Calculated properties

Task: estimate the DFT (LDA) result for K2TaNbO6 in Fm-3m (at 7.5 GPa).
Answer: length of lattice vector a 7.832 Å, calculated density 6.194 g/cc, mean NN distance 2.119 Å, shortest Nb–X distance (X in the first shell) 1.955 Å, distance from niobium to the furthest atom in its first coordination sphere 1.955 Å and volumetric change -3.245 %

Task: estimate the DFT-PBEsol result for NbWMo in P3m1 (-2% biaxial strain in the (0001) plane).
Answer: length of lattice vector a 4.394 Å, c-axis length 2.828 Å, calculated density 13.09 g/cc, mean NN distance 2.701 Å, shortest Mo–X distance (X in the first shell) 2.699 Å and distance from molybdenum to the furthest atom in its first coordination sphere 2.828 Å

Q: What does DFT-r2SCAN give for HfSiO4 in P-3m1?
A: The length of lattice vector a is 5.504 Å, the c-axis length is 10.13 Å, the calculated density is 3.382 g/cc and the mean NN distance is 1.735 Å.
In experiments on HfSiO4 (tetragonal, I41/amd), the density is 7 g/cm³ (298 K).

Q: What does DFT-r2SCAN give for AuAgPb$_{3}$ in C2 (-4.5% uniaxial strain along [001])?
A: The length of lattice vector a is 11.87 Å, the unit cell dimension b is 6.768 Å, the c-axis length is 6.653 Å, the calculated density is 11.63 g/cc, the mean NN distance is 2.912 Å and the shortest Pb–X distance (X in the first shell) is 2.880 Å.

Task: estimate the DFT-PBEsol result for HfZrCrN$_{3}$ in P3m1 (-0.75% uniaxial strain along [1-100]).
Answer: length of lattice vector a 3.134 Å, c-axis length 7.326 Å, calculated density 9.647 g/cc, mean NN distance 2.148 Å, shortest Hf–X distance (X in the first shell) 2.185 Å and distance from hafnium to the furthest atom in its first coordination sphere 2.232 Å

Q: What does DFT-PBE give for ScNi$_{4}$Sb$_{2}$ in P4$_{2}$/mnm?
A: The length of lattice vector a is 7.263 Å and the c-axis length is 4.121 Å.

Q: What does DFT-PBE give for HfNb$_{3}$Si$_{3}$Ge in Pm (+1% uniaxial strain along [010])?
A: The length of lattice vector a is 5.118 Å, the unit cell dimension b is 3.814 Å, the c-axis length is 6.681 Å, the calculated density is 7.820 g/cc, the mean NN distance is 2.556 Å and the shortest Ge–X distance (X in the first shell) is 2.546 Å.

Task: estimate the DFT-PBEsol result for WSiC$_{2}$ in P3m1 (+1.5% biaxial strain in the (0001) plane).
Answer: length of lattice vector a 3.135 Å, c-axis length 21.98 Å, calculated density 8.378 g/cc, mean NN distance 1.939 Å, shortest W–X distance (X in the first shell) 1.964 Å and distance from tungsten to the furthest atom in its first coordination sphere 2.111 Å

Q: What does DFT-r2SCAN give for VNbO$_{4}$ in Cmmm (+3% biaxial strain in the (001) plane)?
A: The length of lattice vector a is 6.767 Å, the unit cell dimension b is 6.877 Å, the c-axis length is 2.969 Å, the calculated density is 4.997 g/cc, the mean NN distance is 2.002 Å and the shortest V–X distance (X in the first shell) is 2.010 Å.

Q: What does DFT-PBE give for PtPdSi2 in Pmc21?
A: The length of lattice vector a is 3.557 Å, the unit cell dimension b is 6.085 Å, the c-axis length is 5.624 Å, the calculated density is 9.757 g/cc, the mean NN distance is 2.447 Å and the shortest Si–X distance (X in the first shell) is 2.428 Å.

Q: What does DFT-PBE give for LiCuF$_{2}$ in P4/mmm?
A: The length of lattice vector a is 3.275 Å, the c-axis length is 4.134 Å, the calculated density is 4.063 g/cc and the mean NN distance is 2.067 Å.

Task: estimate the DFT-PBE result for Cs2HgO2 in I4/mmm (-1% biaxial strain in the (001) plane).
Answer: length of lattice vector a 4.497 Å, c-axis length 14.72 Å, calculated density 5.561 g/cc, mean NN distance 2.378 Å, shortest O–X distance (X in the first shell) 2.002 Å and distance from oxygen to the furthest atom in its first coordination sphere 2.002 Å
Experiment gives unstrained Cs2HgO2 (I4/mmm) a = 4.35, c = 14.51 Å (diffraction).

Q: What does PBE+U give for Fe$_{3}$AsO$_{4}$F$_{3}$ in R3?
A: The length of lattice vector a is 13.33 Å and the c-axis length is 3.758 Å.

Q: What does DFT-r2SCAN give for Hf3ZrO8 in Amm2 (+1% uniaxial strain along [001])?
A: The length of lattice vector a is 3.569 Å, the unit cell dimension b is 7.133 Å, the c-axis length is 10.48 Å, the calculated density is 9.397 g/cc, the mean NN distance is 2.052 Å and the shortest Zr–X distance (X in the first shell) is 2.066 Å.

Task: estimate the DFT-PBEsol result for In2Fe2CSe in P4mm.
Answer: length of lattice vector a 3.571 Å, calculated density 6.910 g/cc, mean NN distance 2.329 Å and shortest In–X distance (X in the first shell) 2.811 Å

Q: What does DFT-r2SCAN give for PtBiSb in R3 (-0.5% biaxial strain in the (0001) plane)?
A: The length of lattice vector a is 9.335 Å, the c-axis length is 11.58 Å, the calculated density is 11.99 g/cc, the mean NN distance is 2.718 Å, the shortest Sb–X distance (X in the first shell) is 2.667 Å and the distance from antimony to the furthest atom in its first coordination sphere is 2.920 Å.

Task: estimate the DFT (LDA) result for Cd$_{3}$In$_{2}$GeO$_{8}$ in Cm.
Answer: length of lattice vector a 17.99 Å, unit cell dimension b 3.356 Å, c-axis length 6.141 Å, calculated density 6.923 g/cc, mean NN distance 2.021 Å and ∠(a, c) of the conventional cell 96.83 deg

Q: What does DFT-PBE give for Pd$_{4}$Ni$_{3}$Cu$_{6}$Ga in R3?
A: The length of lattice vector a is 11.10 Å and the c-axis length is 5.129 Å.

Q: What does DFT-r2SCAN give for ordered AuIn$_{0.5}$Ga$_{0.5}$O$_{2}$ in C2/m (-3% uniaxial strain along [001])?
A: The length of lattice vector a is 12.50 Å, the unit cell dimension b is 3.187 Å, the c-axis length is 5.330 Å, the calculated density is 10.13 g/cc, the mean NN distance is 2.030 Å and the shortest Ga–X distance (X in the first shell) is 1.957 Å.

Task: estimate the DFT-PBE result for LuInGaAlO6 in Cm (-1.2% uniaxial strain along [010]).
Answer: length of lattice vector a 12.12 Å, unit cell dimension b 3.223 Å, c-axis length 6.063 Å, calculated density 6.807 g/cc, mean NN distance 1.941 Å and shortest Lu–X distance (X in the first shell) 2.199 Å

Task: estimate the DFT-PBE result for CrMn$_{3}$Te$_{4}$ in C2/m.
Answer: length of lattice vector a 14.49 Å, unit cell dimension b 4.100 Å, c-axis length 7.088 Å, calculated density 6.570 g/cc, mean NN distance 2.826 Å and ∠(a, c) of the conventional cell 119.2 deg

Task: estimate the PBE+D3(BJ) result for ordered In$_{0.75}$Ga$_{0.25}$Te$_{0.25}$Se$_{0.75}$ in P3m1 (-1.2% uniaxial strain along [1-100]).
Answer: length of lattice vector a 4.010 Å, c-axis length 16.67 Å, calculated density 5.529 g/cc, mean NN distance 2.642 Å, shortest In–X distance (X in the first shell) 2.618 Å and distance from indium to the furthest atom in its first coordination sphere 2.798 Å

Task: estimate the r2SCAN+D3(BJ) result for In8Te3Se3S2 in Pm (-1% biaxial strain in the (001) plane).
Answer: length of lattice vector a 7.009 Å, unit cell dimension b 4.063 Å, c-axis length 17.29 Å, calculated density 5.404 g/cc, mean NN distance 2.656 Å and shortest Se–X distance (X in the first shell) 2.653 Å

Q: What does rev-vdW-DF2 give for CaSn$_{3}$O$_{4}$ in Cm (at 2 GPa)?
A: The length of lattice vector a is 4.870 Å, the unit cell dimension b is 4.677 Å, the c-axis length is 11.56 Å, the calculated density is 5.832 g/cc, the mean NN distance is 2.177 Å and the mean distance d$_{avg}$ of the 4 nearest atoms from the Ca site is 2.327 Å.

Task: estimate the DFT-r2SCAN result for cubic perovskite barium cerate.
Answer: length of lattice vector a 4.441 Å, calculated density 6.168 g/cc and mean NN distance 2.405 Å
Experimentally, BaCeO3 (tetragonal) has a density of 6.363 g/cm³.

Task: estimate the DFT (LDA) result for NaYF4 in R-3m (at 2.5 GPa).
Answer: length of lattice vector a 3.806 Å, c-axis length 17.80 Å, calculated density 4.191 g/cc, mean NN distance 2.202 Å, shortest F–X distance (X in the first shell) 2.107 Å and distance from fluorine to the furthest atom in its first coordination sphere 2.694 Å
As measured, NaYF4 (β, fluorite structure, Fm-3m) at ambient pressure has a density of 3.87 g/cm³ (298 K).

Q: What does DFT-PBE give for HfZr$_{2}$N$_{3}$ in I4/mmm?
A: The length of lattice vector a is 3.236 Å, the c-axis length is 13.73 Å, the calculated density is 9.305 g/cc and the mean NN distance is 2.257 Å.

Q: What does DFT-r2SCAN give for CSi7 in Pm (-3% uniaxial strain along [100])?
A: The length of lattice vector a is 5.854 Å, the unit cell dimension b is 3.637 Å, the c-axis length is 6.363 Å, the calculated density is 2.557 g/cc, the mean NN distance is 2.119 Å and the shortest C–X distance (X in the first shell) is 1.911 Å.

Task: estimate the DFT-PBE result for indium fluoride in Pm$\bar{3}$m.
Answer: length of lattice vector a 4.193 Å, calculated density 3.870 g/cc, mean NN distance 2.097 Å, shortest In–X distance (X in the first shell) 2.097 Å and distance from indium to the furthest atom in its first coordination sphere 2.097 Å
Measurements on InF3 (hexagonal, R-3c) find a density of 4.39 g/cm³ (298 K).

Q: What does PBE+U give for K2CuMn3F12 in R-3m?
A: The length of lattice vector a is 7.639 Å and the c-axis length is 17.70 Å.

Q: What does DFT-PBEsol give for monoclinic hafnium oxide in P2$_{1}$/c (+4.5% biaxial strain in the (001) plane)?
A: The length of lattice vector a is 5.306 Å, the unit cell dimension b is 5.389 Å, the c-axis length is 5.097 Å, the calculated density is 9.788 g/cc, the mean NN distance is 2.123 Å and the shortest Hf–X distance (X in the first shell) is 2.095 Å.
As measured, HfO2 (P21/c) has a = 5.117, b = 5.175, c = 5.291 Å (on the paper's own axes). As measured, unstrained HfO2 (monoclinic, P21/c) has a density of 10.3 g/cm³ (powder).

Task: estimate the DFT-PBEsol result for Pb2LaNbO6 in Pmm2.
Answer: length of lattice vector a 3.957 Å, unit cell dimension b 7.949 Å, c-axis length 5.453 Å, calculated density 7.185 g/cc, mean NN distance 2.078 Å and shortest Pb–X distance (X in the first shell) 2.297 Å